{"compound": "BeZnSeTe", "space_group": "Pmm2", "system": "under biaxial strain of -3% in the (010) plane", "method": "DD-r2SCANH+SOC", "computed smallest direct gap [eV]": 2.159}
{"compound": "KNaBeGeCl6", "space_group": "R3", "method": "hybrid DFT (HSE06)", "computed smallest direct gap [eV]": 5.397, "hole mass (harmonic mean over directions) [m_e]": 5.219}
{"compound": "Mg2NaAlSe4", "space_group": "I-42m", "system": "lattice parameters set to Mg2AgAlSe4 values", "method": "EV93", "computed smallest direct gap [eV]": 3.670}
{"compound": "B2PAs", "space_group": "R3m", "system": "under biaxial strain of -2.4% in the (10-10) plane", "method": "DFT (PBEsol)", "computed smallest direct gap [eV]": 2.613}
{"compound": "ordered CdSe0.75Te0.25", "space_group": "Cm", "method": "vdW-DF-cx", "computed smallest direct gap [eV]": 0.466}
{"compound": "N", "space_group": "P63/mmc", "system": "under biaxial strain of +1% in the (0001) plane", "experiment": "N2 (Pa-3): optical gap 8.5 eV (film, 6 K, VUV absorption)", "method": "DD-r2SCANH", "computed smallest direct gap [eV]": 14.67}
{"compound": "Na2CaBr4", "space_group": "I4/mmm", "method": "evGW@r2SCAN", "computed smallest direct gap [eV]": 6.896}
{"compound": "SrHfS3", "space_group": "Cmcm", "method": "EV93", "computed smallest direct gap [eV]": 1.426}